DFT results

## HfHgSe$_{2}$ (space group P3m1, #156)
DFT (PBEsol) results
computed direct gap E$_{g}$,dir: 0.403 eV

## SrBaNI (space group P$\bar{6}$m2, #187)
hybrid DFT (HSE06) results
computed direct gap E$_{g}$,dir: 2.424 eV

## LuSc$_{3}$GaN$_{5}$ (space group R3m, #160)
DFT-LDA results
computed direct gap E$_{g}$,dir: 1.073 eV

## K$_{3}$H$_{2}$Cl (space group P$\bar{3}$m1, #164)
TASK results
computed direct gap E$_{g}$,dir: 6.698 eV

## Al$_{5}$As$_{4}$Sb (space group Imm2, #44)
hybrid DFT (HSE06) results
computed direct gap E$_{g}$,dir: 1.580 eV

## Sn$_{3}$Si$_{5}$GeC$_{3}$ (space group Cm, #8), +3% biaxial (001) strain at constant perpendicular cell length
HISS+SOC results
computed direct gap E$_{g}$,dir: 0.446 eV
ΔE vs. the undeformed cell: 28.05 meV atom⁻¹
average in-plane normal stress (+ tensile, − compressive): 7.851 GPa

## Ba$_{4}$SrTe$_{5}$ (space group R$\bar{3}$m, #166), uniaxial strain ε = +3.6% along [0001]
DFT (r2SCAN) results
computed direct gap E$_{g}$,dir: 2.366 eV

## ScSi2TaO8 (space group I-4m2)
B1WC results
computed direct gap E$_{g}$,dir: 5.419 eV

## Hg$_{2}$PI$_{2}$ (space group P$\bar{1}$, #2)
DFT-LDA results
computed direct gap E$_{g}$,dir: 1.412 eV

## Al$_{4}$NP$_{2}$Sb (space group P$\bar{4}$m2, #115), under biaxial strain of +1.6% in the (110) plane
hybrid DFT (HSE06) results
computed direct gap E$_{g}$,dir: 0.734 eV
ΔE vs. the undeformed cell: 4.627 meV atom⁻¹
average in-plane normal stress (+ tensile, − compressive): 2.391 GPa

## MgHg$_{3}$S$_{4}$ (space group P$\bar{4}$3m, #215)
rev-vdW-DF2 results
computed direct gap E$_{g}$,dir: 0.324 eV

## stannite Cu$_{2}$ZnSiTe$_{4}$ (space group I$\bar{4}$2m, #121), uniaxial strain ε = -1.5% along [110]
DFT (PBEsol) results
remark: doubtful: the gap is so narrow that the bands may be crossed or inverted
computed direct gap E$_{g}$,dir: 0.231 eV
measured: unstrained Cu2ZnSiTe4 (stannite, I-42m): band gap = 1.47 eV (300 K, direct)

## ZrSiC$_{2}$ (space group P3m1, #156)
QSGW results
computed direct gap E$_{g}$,dir: 1.386 eV

## MgCd2Zn3S6 (space group Cm)
hybrid DFT (HSE06) results
computed direct gap E$_{g}$,dir: 2.791 eV

## LuMoN$_{3}$ (space group Cmcm, #63)
hybrid DFT (HSE06) results
computed direct gap E$_{g}$,dir: 1.750 eV

## cubic cadmium sulfide (space group F$\bar{4}$3m, #216), sheared by +1.5% between the [110] and [001] axes
hybrid DFT (HSE06) results
computed direct gap E$_{g}$,dir: 1.869 eV
measured: unstrained CdS (F-43m): band gap = 2.5 eV

## Pb$_{5}$Se$_{4}$Te (space group R3m, #160), same cell size and shape as Hg$_{5}$Se$_{4}$Te
r²SCAN+rVV10 results
remark: doubtful: the gap is so narrow that the bands may be crossed or inverted
computed direct gap E$_{g}$,dir: 0.465 eV

## lutetium stannate (space group C2/m, #12)
vdW-DF results
computed direct gap E$_{g}$,dir: 2.176 eV

## CaC2-II (space group C2/c)
DFT (PBEsol) results
computed direct gap E$_{g}$,dir: 2.430 eV

## SiAsH (space group P3m1, #156), same cell size and shape as SiPH
DD-PBE0 results
computed direct gap E$_{g}$,dir: 4.089 eV

## CsSrBiBr6 (space group P312), -0.8% biaxial strain in the (11-20) plane
DFT (r2SCAN) results
computed direct gap E$_{g}$,dir: 4.041 eV

## In$_{2}$Sc$_{2}$AlN$_{5}$ (space group R3m, #160), same cell size and shape as Y$_{2}$Sc$_{2}$AlN$_{5}$
BEEF-vdW results
computed direct gap E$_{g}$,dir: 1.302 eV

## tetragonal BaO2 (space group I4/mmm), -3% uniaxial strain along [100]
DD-r²SCANH results
computed direct gap E$_{g}$,dir: 5.133 eV

## CuHg2ScSe4 (space group I-4), on the lattice of CuHg2AlSe4
ωB97X results
computed direct gap E$_{g}$,dir: 6.032 eV

## zinc silicate phase III, sheared by +3% between the [001] and [010] axes
hybrid DFT (HSE06) results
computed direct gap E$_{g}$,dir: 4.653 eV
ΔE vs. the undeformed cell: 1.583 meV atom⁻¹
shearing stress: 1.347 GPa
measured: unstrained Zn2SiO4 (willemite, R-3): band gap = 5.4 eV

## ScInW2N6 (space group Pm)
HSEsol results
computed direct gap E$_{g}$,dir: 2.557 eV

## BaMgSe$_{2}$ (space group Cmcm, #63), same cell size and shape as BaMgS$_{2}$
DD-RSH-CAM results
computed direct gap E$_{g}$,dir: 3.175 eV

## La$_{6}$MoO$_{12}$ (space group R$\bar{3}$, #148)
MS-B86bl results
computed direct gap E$_{g}$,dir: 2.709 eV

## Y3AlN4 (space group R3m), on the lattice of In3AlN4
optPBE-vdW results
computed direct gap E$_{g}$,dir: 2.435 eV

## gold monosulfide (space group C2/m, #12), -2.25% biaxial (100) strain at constant perpendicular cell length
B3PW91 results
computed direct gap E$_{g}$,dir: 2.569 eV

## coesite (silica) (space group C2/c, #15)
DFT (r2SCAN) results
computed direct gap E$_{g}$,dir: 6.713 eV
measured: SiO2 (P42/mnm): optical gap = 8.75 eV (single crystal, 290 K, optical absorption threshold)

## ScInAlN$_{3}$ (space group P3m1, #156), under biaxial strain of +2% in the (0001) plane
QSGW results
computed direct gap E$_{g}$,dir: 3.833 eV